Calculated properties

SnBiAuPd3 [P3m1, #156] | RPBE | volume: 19.5 Å^3/atom
AlGaAsP [Pm, #6], uniaxial strain ∥ [010]: -3% | PET-MAD-S 1.6 (machine-learned potential) | volume: 21.3 Å^3/atom
Ti2HfSrBa2O9 [Cmmm, #65] | DFT (r2SCAN) | volume: 13.1 Å^3/atom
antiperovskite Sr3SnO [Pm-3m] | DFT (r2SCAN) | volume: 27.3 Å^3/atom
α-cristobalite SiO2 [P41212], at 1.5 GPa | PET-OMat-S (machine-learned potential) | volume: 14.1 Å^3/atom; vs observed: SiO2 (P41212) at ambient pressure: volume = 14.36 Å³/atom (301 K, diffraction)
ZrHfO4 [P-4m2] | DFT (PBE) | volume: 11.4 Å^3/atom
ZrHfSr3O7 [I4mm, #107] | MACE-MPA-0 (machine-learned potential) | volume: 15.2 Å^3/atom
Mo4V [Fmmm, #69], uniaxial strain ∥ [100]: -4.5% | PET-OMAD-S (machine-learned potential) | volume: 14.6 Å^3/atom
LuScO3 [P3m1, #156], under biaxial strain of +3.6% in the (0001) plane | DFT (PBE) | volume: 12.4 Å^3/atom
CsCl-type InRh [Pm-3m, #221] | DFT (r2SCAN) | volume: 16.5 Å^3/atom; vs observed: volume = 16.32 Å³/atom (diffraction)
iridium (Ir) | DFT (PBEsol) | volume: 14.1 Å^3/atom; vs observed: volume = 14.15 Å³/atom (diffraction)
Al3CuCo2W2 [Pmmm, #47], under biaxial strain of -1.5% in the (100) plane | EAM (force field) (remark: doubtful: it relaxed to a cell whose proportions differ from the given one's by over 8%) | volume: 14.5 Å^3/atom
GaIn5NAs5 [Cm, #8], uniaxial strain ∥ [001]: +0.75% | DFT (PBEsol) | volume: 24.8 Å^3/atom
laffittite (HgAgAsS3) | DFT (PBE) | volume: 23.6 Å^3/atom; vs observed: volume = 21.86 Å³/atom (diffraction)
C1b PtMnSb | DFT (LDA) | volume: 18.7 Å^3/atom; vs observed: volume = 19.96 Å³/atom (diffraction)
Mo2SeTe3 [P3m1, #156], under biaxial strain of -0.75% in the (0001) plane | CHGNet 0.3.0+D3(BJ) (machine-learned potential) | volume: 22.9 Å^3/atom